PtFe2H [I4mm] by r²SCAN → bulk modulus B0 195 GPa
Mn11V3Nb4 [P-3m1], (0001)-oriented surface by r²SCAN → surface formation energy 2.12 J/m²
CdLi2GeSe4 [Pmn2_1] by HSE → theoretical band gap Eg 2.52 eV; vs experiment: CdLi2GeSe4 (Pna21): band gap 2.5 eV (powder, diffuse reflectance)
barium rhodate [Pnma], double counting: following, bands: r2scan, kelvin: 600 by r2SCAN+DMFT at 600 K → magnetic-ion character at the poorer band edge in DMFT, set to 0 if gapless or if a wide band determines the gap 0.00 %
Mn3CrBa2P4 [P4_2/mcm] by r²SCAN → E_f -0.99 eV atom⁻¹
NaCu2Mg2CrV4O16 [C2/m] by r²SCAN → shear elastic modulus 58 GPa, E-modulus 149 GPa
NiAgRbF6 [F-43m] by r2SCAN+U → E_f -2.00 eV atom⁻¹
magnesium tetraboride [Pnma] by SCAN → magnetic moment per atom 0.00 μB per atom
AlK3Sb2 [Ibam] by r2SCAN+rVV10 → average volume per atom 36.9 Å³ per atom
FeMn3NbHf [P6_3mc] by r²SCAN → mass density 9.50 g/cc, formation energy with respect to competing phases 56 meV/atom, E_coh per atom 4.61 eV atom⁻¹, N(EF) 0.91 per eV per atom
Ir2SiO7 [P2] by r2SCAN+rVV10 → average volume per atom 11.4 Å³ per atom
Cu2Co3O5 [P3m1] by r²SCAN → E_f -1.08 eV atom⁻¹
In2C [P-3m1] by r²SCAN → average volume per atom 17.8 Å³ per atom
Co4NiIr5 [P2/c], (201) surface by r²SCAN → surface formation energy 2.56 J/m²
Y3GeTaCl5 [I-4m2] by r2SCAN+rVV10 → average volume per atom 23.1 Å³ per atom
Pd9Cu3Rb8S16 [P2/m] by r2SCAN+rVV10 → shear elastic modulus 12 GPa, E-modulus 33 GPa
Ga4Mg4NaK2NH2O2F24 [P1] by r²SCAN → magnetic moment per atom 0.00 μB per atom
MoSc2N4 [P3m1] by r²SCAN → average volume per atom 10.6 Å³ per atom
V2AlBe3O8 [P2_1/m] by r2SCAN+U (remark: the magnetic order is undecided) → magnetic moment per atom 0.07 μB per atom
MnNb4Te4 [Ibam] by r2SCAN+rVV10 → shear elastic modulus 19 GPa, E-modulus 47 GPa
In5Rh2Co8Ti5 [R-3m] by r2SCAN+DMFT at 600 K with a fixed double counting, paramagnetic → PM-state E_gap (DMFT) 0.0 eV, max. local √⟨m_z²⟩ (DMFT) 1.57 μB, largest PM-state long-lived site magnetic moment along one axis calculated with DMFT 0.53 μB
bismuth oxide [P3_221] by r²SCAN → magnetic moment per atom 0.00 μB per atom
GaNiSbS4 [P4_122] by r2SCAN+rVV10 → largest atom-resolved magnetic moment 1.41 μB, μ_0M_s 0.00 T, energy by which FM order is favored over the best competing order -22 meV per magnetic atom
Pa2GeS [R-3m], compare: elements by DFT-LDA → V0 (LDA) 21.72 Å³ per atom, energy of formation ΔEf (DFT-LDA) -1.091 eV atom⁻¹